At the DFT (PBEsol) level, KNaTeBr6 (space group P312) (+0.5% uniaxial strain along [11-20]) shows a calculated min. direct gap of 2.636 eV.
At the r2SCAN meta-GGA level, MgZn3W4O16 (space group #3) shows an a of 6.756 Å, a unit cell dimension b of 5.714 Å, a unit-cell parameter c of 6.816 Å, a calculated density of 7.657 g/cc, an average nearest-neighbor distance of 1.868 Å and an angle between the a and c axes of the conventional cell of 92.83 °.
At the DFT (PBEsol) level, CaLa2In (space group P4/mmm) shows an atomic volume of 32.5 Å^3/atom.
According to DFT-LDA, Al4PAs2Sb (space group #160) (+2% uniaxial strain along [0001]) has a calculated E_g of 0.33 eV.
At the HSE06 hybrid DFT level, In2Te (space group #12) (-3% biaxial strain in the (001) plane) shows a calculated E_g of 0.00 eV.
According to rev-vdW-DF2, AlBN2 (space group #8) (-1.5% biaxial strain in the (001) plane) has an energy relative to the unstrained structure of 7.034 meV per atom and a direction-averaged in-plane stress σ_ip (positive for tension) of -8.309 GPa.
At the SG4 level, HfGaGe (space group #74) (remark: doubtful: it relaxed to a cell whose proportions differ from the given one's by over 8%) shows a D(E) averaged from about 0.2 eV below to about 0.2 eV above E_F of 0.554 states/eV per atom.
At the HSE06 hybrid DFT level, Cd4SnTe5 (space group #71) shows a D(E) averaged from about 0.2 eV below to about 0.2 eV above E_F of 0.139 states/eV per atom.
At the r2SCANh level, Na3Ta2NbO9 (space group Cmmm) shows an atomic volume of 12.2 Å^3/atom.
According to TM, Zr2RuSi2 (space group Immm) has a D(E) averaged from about 0.2 eV below to about 0.2 eV above E_F of 0.555 states/eV per atom.
At the DFT (PBEsol) level, La2HfZrO7 (space group Cm) (at 15 GPa) shows a total (electronic + ionic) dielectric constant of 22.7.
According to PET-OMAD-S+D3(BJ) (machine-learned potential), Cd2Zn3SeTe4 (space group R3m) has an atomic volume of 28.2 Å^3/atom.
According to vdW-DF2, rock-salt indium(III) nitride has a D(E) averaged from about 0.4 eV below to about 0.4 eV above E_F of 0.316 states/eV per atom.
At the PET-OMat-S (machine-learned potential) level, Co2NiMgN (space group #123) (remark: without LO-TO splitting) shows a highest Γ-point phonon frequency of 563 1/cm.
At the PET-MAD-S 1.6 (machine-learned potential) level, MgZnSe2 (space group P-4m2) (+1.5% shear strain between [100] and [001]) shows an energy relative to the unstrained structure of 0.667 meV per atom and a shear stress σ_s of 0.523 GPa.
At the PET-OMat-S (machine-learned potential) level, ordered ZnSe0.25Te0.75 (space group #160) (remark: without LO-TO splitting) shows a highest Γ-point phonon frequency of 208 1/cm.
According to PET-OMAD-S (machine-learned potential), Sr4SnS5 (space group #139) has a B_0 of 54 GPa.
At the DFT (PBEsol) level, ordered Hf0.75Ti0.25C (space group #65) (remark: without LO-TO splitting) shows a highest Γ-point phonon frequency of 734 1/cm.
At the LDA (VWN) level, B20 RuGe (-1% uniaxial strain along [001]) (remark: doubtful: the gap is so narrow that the bands may be crossed or inverted) shows a calculated min. direct gap of 0.229 eV. Experimentally, unstrained RuGe (B20 cubic, P213) has a band gap of 0.15 eV (ceramic, electrical resistivity).
According to HSE06 hybrid DFT, IrCu2Zn (space group #139) (on the lattice of IrRh2Zn) has a calculated E_g of 0.00 eV.
According to HSE06 hybrid DFT, Mg2CdHg4S7 (space group R3m) (+1% biaxial strain in the (0001) plane) has a calculated E_g of 1.08 eV.
At the GW (G0W0@PBE) level, SrAg2PbCl6 (space group #148) (at 3 GPa) shows a calculated min. direct gap of 4.998 eV.
At the r2SCAN meta-GGA level, SrSbAsO6 (space group #149) (remark: without LO-TO splitting) shows a highest Γ-point phonon frequency of 708 1/cm.
At the HSE06 hybrid DFT level, CuTaO3 (space group C2/m) shows a mean interatomic distance between tantalum and its 6 nearest neighbouring atoms of 2.002 Å.
According to MS-PBEl, TaWSe2Te2 (space group #156) (remark: doubtful: it includes the strain energy of another functional's geometry) has a ΔH_f of -0.37 eV/atom.
According to GW (G0W0@HSE06), CaCuTeF (space group #129) (+1.5% biaxial strain in the (001) plane, other dimensions held) has a calculated min. direct gap of 2.687 eV.
At the r2SCAN meta-GGA level, Co5Al (space group #65) shows an atomic volume of 11.2 Å^3/atom.
According to rev-vdW-DF2, Mn5As (space group #65) (remark: doubtful) has a magnetic moment per atom of 0.47 μB per atom.
According to DFT (PBEsol), Ti2RhC (space group #194) (on the lattice of V2RhC) has a D(E) averaged from about 0.2 eV below to about 0.2 eV above E_F of 0.456 states/eV per atom.
At the MACE-MPA-0 (machine-learned potential) level, scandium disilicide (ScSi2) (space group #191) (on the lattice of YSi2) shows a lowest optical-branch frequency at the BZ center (negative for an imaginary mode) of -35.72 1/cm.
According to MS2, YHfPt4Ga2 (space group P-6m2) has a D(E) averaged from about 0.2 eV below to about 0.2 eV above E_F of 0.475 states/eV per atom.
At the DFT (PBEsol) level, Rh2Cd3AuZn6 (space group #107) shows a ΔH_f of -0.15 eV/atom.